First-principles data

hexagonal YRu₃AlSn (P6̄m2, hexagonal), Cd incorporated on the Al sublattice (Cd_Al), site fraction 1/6
functional: HSE06
remark: doubtful: it includes the strain energy of another functional's geometry
energy of substitution: 2.43 eV

FeSi-type RuSi
functional: GW (G0W0@r²SCAN)
theoretical largest spacing between adjacent energy levels near the Fermi level: 0.434 eV
theoretical energy gap between occupied and unoccupied states: 0.434 eV
expt.: band gap 0.31 eV (activated resistivity)

wurtzite MgTe, Re incorporated on the Mg sublattice (Re_Mg), site fraction 1/24
functional: WC
theoretical largest spacing between adjacent energy levels near the Fermi level: 0.931 eV
theoretical energy gap between occupied and unoccupied states: 0.931 eV
expt.: undoped MgTe (β, wurtzite, P63mc): band gap 3.49 eV (direct)

monoclinic TiTe₃ (P2₁/m, monoclinic)
functional: r²SCAN+D3(BJ)
mean atomic volume: 27.1 Å3/atom

tetragonal Ta₂Co₂AlSb (I4̄2d, tetragonal)
functional: HSE06
theoretical minimum direct band gap: 1.367 eV
hole effective mass (harmonic mean over directions): 0.624 mₑ

rhombohedral Ca₃Au₄Sn (R3̄m, rhombohedral), Pt incorporated on the Au sublattice (Pt_Au) (14-fold site), site fraction 1/16
functional: r²SCAN+SOC
average DOS within approximately ±0.4 eV of the Fermi level: 0.380 states/eV per atom

monoclinic Ga₄TeS₃ (Cm, monoclinic), two-dimensional crystal, 2-layer slab
functional: rVV10
remark: doubtful
CBM depth below vacuum: 4.18 eV

Mg₄In₅Ga, slab cut parallel to the (001) plane, film thickness ~14 Å, plane indexed on the ordered lattice, Al replacing the outermost In atoms
functional: r²SCAN
average DOS within approximately ±0.2 eV of the Fermi level: 0.364 states/eV per atom

monoclinic Hf₅In₂ (C2/m, monoclinic)
functional: PBEsol
theoretical electronic band gap: 0.00 eV

BaMg2S3 (Immm), neutral Ba vacancy, 30-atom cell
functional: vdW-DF2
remark: doubtful: the moment doesn't fit the electron count, so bands are partly filled on this k-mesh
total spin magnetic moment of the cell: 1.179 μ_B
max. atomic spin moment ms: 0.102 μ_B

VPd3 (P63/mmc)
functional: PBEsol
stiffness matrix element C13: 142.1 GPa
stiffness matrix element C33: 368.4 GPa
stiffness matrix element C44: 51.68 GPa
max. atomic spin moment ms: 0.965 μ_B
Poisson's ratio (Hill): 0.341
longitudinal sound velocity vl (polycrystalline): 5.388 km/s
expt.: VPd3 (I4/mmm): longitudinal speed of sound 5.14 km/s (by ultrasonic measurement, on a polycrystal)

antiferrodistortive SrTiO₃, Ba incorporated on the Sr sublattice (Ba_Sr), site fraction 1/8
functional: PBEsol
cell parameter a: 5.511 angstrom
c-axis length: 7.814 angstrom
average distance from the dopant site to its 12 nearest neighbors: 2.792 angstrom
per-atom volume change ΔV/V0: 0.925 %